Computed values

- C15 HfCo<sub>2</sub> (space group Fd-3m): PET-OMATPES (a learned potential that was trained on r²SCAN), at its own relaxed structure and not DFT's average volume per atom 14 A^3/atom; vs lab value: volume = 13.68 Å³/atom (diffraction)
- T′-neodymium cuprate, on the r2SCAN+D4 structure: HSE06 hybrid DFT (remark: on the structure from r²SCAN+D4, of the electrons alone, at long wavelengths) RI 2.17, linear birefringence 0.266
- powellite (calcium molybdate): r²SCAN+D4 (remark: without LO-TO splitting) ω<sub>max</sub>(Γ) 898 cm^-1; vs lab value: highest zone-centre phonon = 877 cm⁻¹ (Raman spectroscopy)
- anti-ReO3 copper nitride: HSE06+D3 calculated E<sub>g</sub> (direct) 1.54 eV; vs lab value: Cu3N (Pm-3m): smallest direct gap = 1.9 eV (direct Tauc gap, N-rich film sputtered in N2+Ar at 5.0 Pa, surface oxidised, transmission)
- rock-salt tin telluride (space group Fm-3m): OFR2 average volume per atom 31 A^3/atom; vs lab value: volume = 31.45 Å³/atom (diffraction)
- L12 PdCu<sub>3</sub> (space group Pm-3m): OFR2 E<sub>form</sub> -0.1 eV atom⁻¹
- rhombohedral bismuth telluride: vdW-DF3-opt2 E<sub>form</sub> -0.2 eV atom⁻¹; vs lab value: formation enthalpy = -77.4 kJ/mol (298 K)
- BeBr2 (space group Ibam): DFT (PBEsol) lattice parameter a 5.865 Å, b lattice parameter 10.820 Å, c 5.518 Å; vs lab value: a = 5.569, b = 10.405, c = 5.543 Å (diffraction, on the paper's own axes)
- cubic boron nitride (BN) (space group F-43m): PBE+D3 high-frequency relative permittivity 4.60; vs lab value: electronic permittivity = 4.5
- Cr2GeC MAX phase (space group P63/mmc): RPBE bulk modulus K 165 GPa; vs lab value: bulk modulus = 169 GPa (powder, synchrotron XRD in a diamond anvil cell to 48 GPa)
- LaNiC2 (space group Amm2): HSEsol lattice parameter a 3.935 Å, b lattice parameter 4.500 Å, c 6.077 Å; vs lab value: a = 3.956, b = 4.563, c = 6.204 Å (on the paper's own axes)
- Heusler Ni2VSn (space group Fm-3m): PBE+D3 site-resolved spin magnetic moment of V 0.93 Bohr magnetons
- scheelite-type strontium molybdate: revTPSS E<sub>form</sub> -2.5 eV atom⁻¹; vs lab value: formation enthalpy = -369.8 kcal/mol (298 K)
- tetragonal red lead (Pb<sub>3</sub>O<sub>4</sub>) (space group P4<sub>2</sub>/mbc), on the r2SCAN structure: DD-r²SCANH with spin-orbit coupling calculated E<sub>gap</sub> 2.6 eV; vs lab value: band gap = 2.25 eV (red lead)
- thiospinel CuV<sub>2</sub>S<sub>4</sub>: r²SCAN+D3 E<sub>form</sub> -1.0 eV atom⁻¹
- trigonal sodium sulfite (Na<sub>2</sub>SO<sub>3</sub>) (space group P-3): vdW-DF2 average volume per atom 14 A^3/atom; vs lab value: volume = 13.10 Å³/atom (diffraction)
- cubic rubidium hexabromotellurate: RPBE E<sub>form</sub> -1.1 eV atom⁻¹
- cubic silver phosphate, on the r2SCAN structure: r²SCANh calculated E<sub>g</sub> (direct) 1.59 eV
- perovskite gadolinium scandate: r²SCAN+D3 (remark: in its own antiferromagnetic order) magnetization M 0.0 μB per atom
- gamma-copper(I) bromide (space group F-43m): rVV10 average volume per atom 24 A^3/atom; vs lab value: volume = 23.09 Å³/atom (diffraction)
- hexagonal platinum boride (Pt<sub>2</sub>B) (space group P6<sub>3</sub>/mmc): r²SCAN-L average volume per atom 13 A^3/atom
- orthorhombic tungsten ditelluride: rev-vdW-DF2 average volume per atom 26 A^3/atom
- normal spinel magnesium aluminate, on the r2SCAN structure: PBE0 calculated E<sub>gap</sub> 7.9 eV
- cesium silver antimony chloride double perovskite (space group Fm-3m), on the r2SCAN+rVV10 structure: CAM-B3LYP calculated E<sub>gap</sub> 4.8 eV
- hexagonal gadolinium silver germanide (GdAgGe) (space group P-62m): r²SCAN0 average volume per atom 21 A^3/atom; vs lab value: volume = 20.92 Å³/atom (diffraction)
- monoclinic GdCd<sub>4</sub>O(BO<sub>3</sub>)<sub>3</sub> (space group Cm): r2SCAN meta-GGA magnetization M 0.4 μB per atom
- Heusler Ru2MnSi (space group Fm-3m): B3LYP average volume per atom 13 A^3/atom
- Heusler Co<sub>2</sub>MnGe: r2SCAN meta-GGA crystal cohesive energy 4.40 eV atom⁻¹
- Bi4Ge3O12 (space group I-43d), on the r2SCAN structure: PBE0 calculated E<sub>gap</sub> 5.7 eV; vs lab value: band gap = 4.1 eV (eulytite, 298 K, approximate)
- skutterudite cobalt triarsenide (space group Im-3), on the r2SCAN structure: r²SCAN with its own U and V calculated E<sub>gap</sub> 0.1 eV; vs lab value: band gap = 0.25 eV (skutterudite, approximate)
- Au (space group Fm-3m): vdW-DF-cx second-order elastic constant C<sub>33</sub> 186 GPa, second-order elastic constant C<sub>44</sub> 35.5 GPa, second-order elastic constant C<sub>66</sub> 35.5 GPa; vs lab value: C44 = 42 GPa (cubic, single crystal, 296.5 K)
- monoclinic Pr<sub>2</sub>Te<sub>4</sub>O<sub>11</sub> (space group C2/c): revTPSS lattice parameter a 12.692 Å, b lattice parameter 5.252 Å, c 16.442 Å, β 105.75 °